[GGA-PBEsol] Zr2Mo3WO16 in P1, +1% biaxial strain in the (001) plane: CBM effective mass = 1.84 m₀
[GGA-PBEsol] Ba2CuAg3O4 in C2/m, -1.2% biaxial strain in the (001) plane: CBM effective mass = 1.18 m₀
[v2-sregTM] AgTiSnS4 in Imma: DOS within ~0.4 eV of E_F = 0.324 states/eV per atom
[rVV10] C2H4O2SSe in Pc, -3% uniaxial strain along [010], other dimensions held: hole effective mass (harmonic mean over directions) = 1.471 m₀, total energy per atom referenced to zero strain = 1.147 meV atom⁻¹, longitudinal stress in uniaxial tension (+) or compression (−) = -1.139 GPa
[DFT-LDA] Pd3Cd in Pm-3m (remark: doubtful): mean carrier speed at the Fermi energy = 3.486 10⁵ m/s
[r2SCAN meta-GGA] W2VS3Se3 in Cm, +3% biaxial strain in the (100) plane: DOS within ~0.2 eV of E_F = 0.362 states/eV per atom
[PBEsol+SOC] ThPb in R-3m: cell volume per atom = 29 Å³ per atom; vs lab value: ThPb (I41/amd): volume = 29.15 Å³/atom (diffraction)
[TM] Co7Pd in P-6m2, +1% biaxial strain in the (10-10) plane, other dimensions held: net spin moment = 1.5 μB/atom
[HSEsol] Ti2RuNi2Si5 in P4/mmm: computed bandgap energy = 0.0 eV
[MACE-MPA-0 (machine-learned potential)] arsenic monosulfide in Fm-3m (remark: doubtful: it includes the strain energy of another functional's geometry): total-energy difference E − E_C2/c = 341.5 meV atom⁻¹
[r2SCAN meta-GGA] Ni7Pd2 in P-62m (remark: doubtful: the result may have an error that comes from the set-up or the analysis): lowest zone-center optical phonon frequency (negative if imaginary) = -473.0 cm^-1
[DFT-LDA] Cd2Ge2Sb3P in C2 (remark: doubtful: it includes the strain energy of another functional's geometry): ΔH_f = 0.0 eV per atom
[PET-OMAD-S (machine-learned potential)] Ba3Ge4 in Immm: cell volume per atom = 30 Å³ per atom; vs lab value: Ba3Ge4 (Cmmm): volume = 31.12 Å³/atom (diffraction)
[GGA-PBEsol] BaCaCu4O6 in P2_1/m (remark: doubtful: two programs disagree under PBEsol): hole effective mass (harmonic mean over directions) = 1.480 m₀
[HSE06 hybrid DFT] Fe2I5Br in Cm, on the lattice of Ir2I5Br: computed bandgap energy = 1.2 eV
[r2SCAN meta-GGA] V4Fe5Ga in P4/mmm (remark: doubtful): DOS within ~0.2 eV of E_F = 0.952 states/eV per atom, spin polarization P close to the Fermi level = -9.84 %, largest single-site spin moment (m_max) = 2.443 μ_B
[HSE06 hybrid DFT] SnHgSe2 in I-42d: CBM effective mass = 0.42 m₀
[rVV10] C10H12Sb2O4 in P-1: computed bandgap energy = 3.5 eV
[GGA-PBEsol] Ta8V3CrIr4 in Pm-3m: cell volume per atom = 15 Å³ per atom
[mBEEF] V2Au in C2/m, -0.5% biaxial strain in the (100) plane: DOS within ~0.2 eV of E_F = 0.998 states/eV per atom
[DD-r²SCANH] Al3B3N3SbP2 in P31m, +1.5% biaxial strain in the (0001) plane, other dimensions held: computed bandgap energy = 1.4 eV
[N12] VCuIn2 in P4/mmm: elastic stiffness c13 = 92.61 GPa, elastic stiffness c33 = 149.1 GPa, elastic stiffness c44 = 58.69 GPa, Poisson's ratio (Voigt–Reuss–Hill average) = 0.309, polycrystalline P-wave velocity = 4.520 km/s, S-wave velocity of the polycrystalline material = 2.378 km/s
[r2SCAN meta-GGA] AgIn2Br7 in R-3m: ρ_calc = 5.051 g/cm3, average nearest-neighbour interatomic distance = 2.735 Å, cell length a = 5.290 Å, length of lattice vector c = 36.50 Å, average distance from the Br site to the atoms in its nearest-neighbour shell = 3.247 Å
[HSE06 hybrid DFT] Nb3Cu in Pm-3n: cell volume per atom = 17 Å³ per atom
[r2SCAN meta-GGA] PbMg2O3 in Immm: CBM effective mass = 0.31 m₀
[DFT-LDA] ScAl5As5Se in P1 (remark: doubtful: it includes the strain energy of another functional's geometry): ΔH_f = -0.5 eV per atom
[r²SCAN-L] PdCu2Al3 in P4/mmm, +1.6% biaxial strain in the (001) plane, other dimensions held: computed bandgap energy = 0.0 eV
[rVV10] C18H16N2O4 in P-1, -3% biaxial strain in the (100) plane: total energy per atom referenced to zero strain = 0.908 meV atom⁻¹, mean biaxial stress (tension positive) = -0.566 GPa
[HSE06 hybrid DFT] Li2BaCrO4 in I-42m, spins parallel: largest single-site spin moment (m_max) = 1.866 μ_B
[PET-OMat-S (machine-learned potential)] Ti2Fe2Rh2SiAl in P-4m2, on the lattice of Ti2Fe2Rh2GaAl: elastic stiffness c44 = 99.36 GPa, Poisson's ratio (Voigt–Reuss–Hill average) = 0.303, polycrystalline P-wave velocity = 6.489 km/s, S-wave velocity of the polycrystalline material = 3.451 km/s, θ_D^el = 484.6 K
[r2SCAN meta-GGA] Cd5Hg2Te7 in R3m: CBM effective mass = 0.04 m₀
[r2SCAN meta-GGA] Fe3Pt12Cu in P4/mmm (remark: not the ground state): cell volume per atom = 15 Å³ per atom